Calculated properties

r2SCAN+rVV10, averaged at 300 K gives ordered GeSe0.75S0.25 (#6) a mean hole effective mass mh* of 1.06 m0.

r2SCAN+rVV10, averaged at 300 K predicts that Ag2BiI5 (#87) has a mean hole effective mass mh* of 1.15 m0.

r2SCAN+rVV10, averaged at 300 K predicts that CdAl2Se4 (#227) has a mean hole effective mass mh* of 0.62 m0.

r2SCAN, averaged at 300 K gives LiSr2Fe2N3 (#15) a mean hole effective mass mh* of 0.95 m0.

r2SCAN+D4, averaged at 300 K gives AgI (P63/mmc) a mean hole effective mass mh* of 1.02 m0.

a calculation of effective masses (r2SCAN on HSE06's structure, without spin-orbit coupling) predicts that gahnite (ZnAl2O4) has a mean hole effective mass mh* of 1.84 m0, an electron DOS mass of 0.37 m0, an effective electron mass mn* in the direction of lowest mass of 0.38 m0, a maximum directional electron effective mass of 0.38 m0, a vertical energy gap from the conduction band edge to the next band up of 3.42 eV and a density of states effective mass of holes mdh of 7.91 m0.

r2SCAN, averaged at 300 K gives Sr2HfSnO6 (#14) a mean hole effective mass mh* of 2.88 m0.

a calculation of effective masses (r2SCAN on HSE06's structure, without spin-orbit coupling) gives CaSn2N2 (#164) a mean hole effective mass mh* of 0.56 m0, an electron DOS mass of 2.77 m0, an effective electron mass mn* in the direction of lowest mass of 0.61 m0, a maximum directional electron effective mass of 4.96 m0, a vertical energy gap from the conduction band edge to the next band up of 0.26 eV and a density of states effective mass of holes mdh of 1.02 m0.

r2SCAN, averaged at 300 K predicts that LaCuTeS (#14) has a mean hole effective mass mh* of 0.64 m0.

Measurements on CaMg2Bi2 (P-3m1) find a hole mass of 0.46 m_e (single crystal, density-of-states mass from room-temperature Seebeck and Hall data). r2SCAN+rVV10, averaged at 300 K gives CaMg2Bi2 (#164) a mean hole effective mass mh* of 0.28 m0.

a calculation of effective masses (r2SCAN on HSE06's structure, without spin-orbit coupling) gives Zn2As3Br (#15) a mean hole effective mass mh* of 0.72 m0, an electron DOS mass of 0.50 m0, an effective electron mass mn* in the direction of lowest mass of 0.23 m0, a maximum directional electron effective mass of 0.48 m0, a vertical energy gap from the conduction band edge to the next band up of 1.01 eV and a density of states effective mass of holes mdh of 1.13 m0.

r2SCAN+rVV10, averaged at 300 K predicts that MgMnBr5 (#1) has a mean hole effective mass mh* of 3.60 m0.

a calculation of effective masses (r2SCAN on HSE06's structure, without spin-orbit coupling) gives CdGeO3 (#163) a mean hole effective mass mh* of 3.25 m0, an electron DOS mass of 0.22 m0, an effective electron mass mn* in the direction of lowest mass of 0.21 m0, a maximum directional electron effective mass of 0.24 m0, a vertical energy gap from the conduction band edge to the next band up of 3.04 eV and a density of states effective mass of holes mdh of 11.75 m0.

r2SCAN, averaged at 300 K gives K2NiF4-type Sr2SnO4 (#139) a mean hole effective mass mh* of 1.66 m0.

r2SCAN+rVV10, averaged at 300 K predicts that ordered LiBa0.5Sr0.5Bi (#164) has a mean hole effective mass mh* of 0.24 m0.

r2SCAN+D4, averaged at 300 K predicts that ordered HfSe1.5S1.5 (#6) has a mean hole effective mass mh* of 1.47 m0.